{"formula": "HfSnSi2O8", "sg": "P2", "xc": "MACE-MPA-0+D3(BJ) (machine-learned potential)", "bulk modulus [GPa]": 192}
{"formula": "RuRhCo2", "sg": "P4/mmm", "xc": "PET-OMat-S (machine-learned potential)", "bulk modulus [GPa]": 172}
{"formula": "As2 Ca1 Mg2", "sg": "P-3m1, #164", "xc": "DFT (r2SCAN)", "bulk modulus [GPa]": 55}
{"formula": "Pb3 Se2 Sn1 Te2", "sg": "C2/m, #12", "xc": "PET-OMAD-S (machine-learned potential)", "bulk modulus [GPa]": 44}
{"formula": "scandium nitride", "sg": "P63/mmc, #194", "case": "started as NiAs type", "xc": "MACE-MPA-0 (machine-learned potential)", "bulk modulus [GPa]": 184, "experiment": "ScN (Fm-3m): bulk modulus = 221 GPa (powder, synchrotron XRD in a diamond anvil cell to 53.9 GPa)"}
{"formula": "Ge1 Mg2 O6 Sn1", "sg": "R3, #146", "xc": "rigid-ion Morse (force field)", "bulk modulus [GPa]": 203}
{"formula": "Mg1 O6 Sc2 Sn1", "sg": "P-6m2, #187", "xc": "MACE-MPA-0+D3(BJ) (machine-learned potential)", "bulk modulus [GPa]": 150}
{"formula": "Li2 Nb1 O6 Sb1", "sg": "R-3, #148", "xc": "SevenNet-l3i5 (machine-learned potential)", "bulk modulus [GPa]": 143}
{"formula": "La2Rh2Li", "sg": "P4/mbm", "xc": "DFT (PBEsol)", "bulk modulus [GPa]": 68}
{"formula": "Hg2 Se3 Zn1", "sg": "C2, #5", "xc": "DFT (PBE)", "bulk modulus [GPa]": 15}
{"formula": "InAlO3", "sg": "R3c", "xc": "DFT (LDA)", "bulk modulus [GPa]": 186}
{"formula": "Hg1 Mn2 Ni4 Si1", "sg": "R-3m, #166", "xc": "SevenNet-l3i5 (machine-learned potential)", "bulk modulus [GPa]": 70}
{"formula": "La3 N1 Y1", "sg": "Pm-3m, #221", "xc": "MACE-MPA-0 (machine-learned potential)", "bulk modulus [GPa]": 48}
{"formula": "C3 Mo2 Nb3 Ta1", "sg": "P3m1, #156", "xc": "PET-OMat-S (machine-learned potential)", "bulk modulus [GPa]": 231}
{"formula": "B1 Hf4 N1 S2", "sg": "P-3m1, #164", "xc": "PET-OMat-S (machine-learned potential)", "bulk modulus [GPa]": 156}
{"formula": "SnGeSe2", "sg": "Pmc21", "xc": "DFT (LDA)", "bulk modulus [GPa]": 40}
{"formula": "yttrium bismuthide", "sg": "Fm-3m, #225", "case": "on the lattice of YSb", "xc": "CHGNet 0.3.0 (machine-learned potential)", "bulk modulus [GPa]": 77}
{"formula": "HfPtSi", "sg": "F-43m", "xc": "DFT (r2SCAN)", "bulk modulus [GPa]": 174}
{"formula": "Hf1 O6 Pb2 Ti1", "sg": "P4mm, #99", "xc": "DFT (PBEsol)", "bulk modulus [GPa]": 130}
{"formula": "Hf1 N2 Zr1", "sg": "P-6m2, #187", "xc": "PET-OMat-S (machine-learned potential)", "bulk modulus [GPa]": 237}
{"formula": "Nb1 Si4 Zr1", "sg": "Amm2, #38", "xc": "PET-MAD-S 1.6 (machine-learned potential)", "bulk modulus [GPa]": 140}
{"formula": "In1 O3 Ti1", "sg": "Pm-3m, #221", "xc": "DFT (r2SCAN)", "bulk modulus [GPa]": 195}
{"formula": "O6 Sb2 Sn1", "sg": "R3, #146", "xc": "DFT (PBEsol)", "bulk modulus [GPa]": 45}
{"formula": "AlTaC2", "sg": "P3m1", "xc": "PET-OMat-S (machine-learned potential)", "bulk modulus [GPa]": 192}